Simulation summary

PbMgF6 (Fm-3m) was studied in LDA, where its volume equals 16 Å³ per atom. In the lab, PbMgF6 (R-3) shows a volume of 13.88 Å³/atom (diffraction). In3As2 (R-3m) was studied in PET-OMAD-S (machine-learned potential), where its lowest optical phonon at the zone centre (negative if imaginary) equals 63.91 cm⁻¹.